Simulation summary

Ta2Nb5 [C2/m], Sn substituting for Nb (next to 9 Nb and 5 Ta), 1 in 20 / r2SCAN+SOC (remark: doubtful: it includes the strain energy of another functional's geometry) / substitutional energy: -0.50 eV
PtSeTe [P21/m, No. 11] / PET-OMAD-S (machine-learned potential) / formation enthalpy: -0.38 eV per atom
Ti2IrAl3 [P63/mmc, No. 194], Co substituting for Ir, 1 in 6 / r2SCAN / density of states N(E) averaged over approximately EF ± 0.4 eV: 0.591 states/eV per atom / spin polarization ratio near the Fermi energy: 12.95 % / total magnetic moment per cell: 14.61 Bohr magnetons / maximum local spin moment: 0.997 Bohr magnetons
fcc palladium(111), 13.4 Å film / r2SCAN+rVV10 / E_vac − EF: 5.30 eV [lab value: work function 5.44 eV ((111) face)]